formula, space group, system, method, remark, result, lab value
SiC, #187, -, DFT-PBE, -, ρ 3.650 g cm⁻³; mean nearest-neighbour distance 2.093 Å; cell parameter a 2.870 Å; c 2.558 Å; minimum Si–neighbor distance d_min 2.093 Å, "SiC (moissanite, P63mc): density 3.22 g/cm³ (single crystal)"
ordered Sc0.8In0.2N, #166, -, DFT-PBE, -, calculated E_g^dir 1.407 eV, -
Na4SnO4 (sodium tin oxide), #2, +1% uniaxial strain along [001], DFT-PBE, -, longest O–neighbour distance in the first coordination sphere 2.009 Å; average lateral strain -0.295 %, -
ordered In0.25Ga0.75Te, #156, -, PET-MAD-S 1.6+D3(BJ) (machine-learned potential), -, formation energy per atom -0.4 eV per atom, -
Bi2ScSbTe6, #160, +1.2% biaxial strain in the (0001) plane, DFT (LDA), -, hole eff. mass (directional harmonic avg.) 0.119 m_e, -
Pb2CdS3 (lead cadmium sulfide), #164, -, PET-MAD-S 1.6 (machine-learned potential), -, G_H 26.12 GPa; VRH Young's modulus 68.76 GPa; elastic constant C11 89.99 GPa; elastic constant C12 47.38 GPa; elastic constant C13 47.99 GPa; elastic constant C33 95.32 GPa, -
LiInFe4O8 (lithium indium iron oxide), #216, -, DFT-PBEsol, not the ground state, formation energy per atom -1.3 eV per atom, -
SbGaPAs, #160, -, DFT-PBE, without LO-TO splitting, highest optical phonon frequency at Γ 331 cm^-1, -
ordered Sn0.5Si0.5O2, #109, -, DFT (LDA), -, calculated energy band gap 2.2 eV, -
Pb2ZnI6 (lead zinc iodide), #156, -, DFT (LDA), -, hole eff. mass (directional harmonic avg.) 0.588 m_e, -
PbSi2C3, #44, +2.4% uniaxial strain along [010], PET-MAD-S 1.6+D3(BJ) (machine-learned potential), without LO-TO splitting, highest optical phonon frequency at Γ 816 cm^-1, -
Sn3C (tin carbide), #156, -, TPSS, -, total density of states (TDOS) at E_F 0.571 states/eV per atom, -
Ta2O5 (tantalum oxide), #59, -3% uniaxial strain along [001], DFT-PBEsol, -, V/N 13 Å³/atom, unstrained Ta2O5 (Pmmm): volume 12.73 Å³/atom (diffraction)
CuSb4AlTe8, C2/m, -1% uniaxial strain along [010], DFT (LDA), -, strain energy 0.491 meV/atom; uniaxial normal stress (compression negative) -0.623 GPa, -
TaWS3Te, #156, -, DFT (LDA), -, formation energy per atom -0.8 eV per atom, -
ScBiMn2O6, R3, "+3.6% uniaxial strain along [0001], other dimensions held", DFT-PBE, -, largest on-site spin moment 3.567 Bohr magnetons, -
epsilon-ZrH2, -, at 12 GPa, PW91, -, density of electronic states g(E) within roughly 0.2 eV on either side of the Fermi level 0.173 states/eV per atom, -
CdCuO2 (cadmium copper oxide), #123, -, DFT-PBEsol, -, elastic constant C13 67.04 GPa; elastic constant C33 190.0 GPa; elastic constant C44 15.93 GPa; Poisson's ratio (Hill) 0.367, -
In2AlP3, P3m1, -, GW (G₀W₀@PBEsol), -, calculated E_g^dir 1.899 eV, -
WTa2 intermetallic, #164, -, DFT-PBE, -, V/N 17 Å³/atom, -
Pb2TiZrO6, P4/mmm, -, revTPSS, doubtful: it includes the strain energy of another functional's geometry, formation energy per atom -2.4 eV per atom, -
W2C (tungsten carbide), #60, +2.4% uniaxial strain along [001], DFT-PBEsol, -, density of electronic states g(E) within roughly 0.4 eV on either side of the Fermi level 0.472 states/eV per atom; strain energy 8.847 meV/atom; uniaxial normal stress (compression negative) 9.752 GPa, -
ordered InP0.5As0.5, #115, "+2.4% biaxial strain in the (001) plane, other dimensions held", DFT-PBEsol, -, lowest optical phonon frequency at Γ (imaginary shown as negative) 58.52 cm^-1, -
AgO4I, #121, -2% biaxial strain in the (001) plane, vdW-DF, without LO-TO splitting, highest optical phonon frequency at Γ 650 cm^-1, -
MgCuSe2 (magnesium copper selenide), #156, +3% shear strain between [11-20] and [0001], PET-MAD-S 1.6 (machine-learned potential), -, strain energy 0.933 meV/atom; shearing stress (τ) 0.399 GPa, -
Bi2FeAlO6 (bismuth iron aluminum oxide), #25, -, rev-vdW-DF2, not the ground state, calculated energy band gap 0.5 eV, -
Mn3Al intermetallic, #139, -, revPBE, -, V/N 13 Å³/atom, -
Pb3GeSSe2Te, -, "two-dimensional (2D) nanosheet, -0.75% uniaxial strain along a shortest lattice vector", HSEsol, doubtful, IP 5.0 eV, -
Ba2PdNiF9, P21, -, DFT (r2SCAN), -, "calculated gap between occupied and unoccupied bands at the sampled k-points (may overestimate the band gap, reported as 0 below 0.1 eV) 0.00 eV", -
La2V2ZnGa8 intermetallic, #139, -, DFT-PBE, -, magnetic moment per atom 0.0 Bohr magnetons per atom, -
cristobalite-type BAsO4, -, -, DFT-PBEsol, -, cell parameter a 4.523 Å; c 6.809 Å; ρ 3.569 g cm⁻³; mean nearest-neighbour distance 1.513 Å; minimum first-shell coordination distance d_min of B 1.473 Å; longest B–neighbour distance in the first coordination sphere 1.473 Å, "a = 4.467, c = 6.79 Å (tetragonal), density 3.64 g/cm³"
Pd3PtNi8 intermetallic, #12, -, EAM (force field), -, G_H 58.71 GPa; VRH Young's modulus 158.3 GPa, -